Simulation summary

According to r²SCAN, triclinic AlCu₂InSe₂Te₂ (space group P1, triclinic) has a harmonic average of the effective mass of holes over crystal directions of 0.275 mₑ. At the rSCAN level, cubic VCr intermetallic (space group Pm-3m, cubic) (in the VMo lattice) (remark: doubtful) shows a magnetization M of 0.4 μB/atom. Measurements on Si3N4 (P63/m) at ambient pressure find a highest zone-centre phonon of 1047 cm⁻¹ (Raman). According to GGA-PBEsol, β-Si3N4 (space group P63/m) (at 6 GPa) (remark: without LO-TO splitting) has a highest optical phonon frequency at Γ of 1069 cm^-1. According to rVV10, monoclinic zirconium titanium selenide (ZrTiSe₄) (space group P2/m, monoclinic) (-3% strain along [010], no Poisson relaxation) has a frequency of the lowest Γ-point optical mode (negative values denote imaginary frequencies) of -79.33 cm^-1. According to HSE06, trigonal F₂INa₃ (space group P-3m1, trigonal) has an E_f of -2.2 eV atom⁻¹. At the SevenNet-l3i5 (machine-learned potential) level, hexagonal HfZr₂ intermetallic (space group P6/mmm, hexagonal) (-1.5% (0001) biaxial strain, out-of-plane dimension fixed) (remark: without LO-TO splitting) shows a highest optical phonon frequency at Γ of 161 cm^-1. Measurements on TiAl3 (I4/mmm) find a formation enthalpy of -34 kcal/mol. At the GGA-PBEsol level, D022 TiAl3 (space group I4/mmm) shows an E_f of -0.4 eV atom⁻¹. At the r²SCAN level, trigonal yttrium scandium aluminum nitride (YScAlN₃) (space group P3m1, trigonal) ([1-100] axis strained uniaxially by +1.6%) shows a lattice constant a of 3.227 angstrom, a cell length c of 7.746 angstrom, a ρ of 4.878 g/cc, a mean NN distance of 2.210 angstrom, a shortest N nearest-neighbour distance of 2.133 angstrom and a longest center-to-vertex distance in the N coordination polyhedron of 2.372 angstrom. According to HSE06, orthorhombic WMoRu₅Ag intermetallic (space group Amm2, orthorhombic) has a density of states within about 0.2 eV of the Fermi energy of 0.470 states/eV per atom. At the HISS+SOC level, CsK4CuO2S (space group P4/mmm) (on the lattice of RbK4CuO2S) shows a frequency of the lowest Γ-point optical mode (negative values denote imaginary frequencies) of 48.38 cm^-1. According to HSE06, TiRuFeGe (space group F-43m) (+1.5% uniaxial strain along [001]) has a volume per atom of 13 Å^3/atom. At the PET-OMat-S (machine-learned potential) level, Ru2CuAl3 (space group Amm2) (remark: doubtful: it relaxed to a cell whose proportions differ from the given one's by over 8%) shows a bulk modulus K of 155 GPa.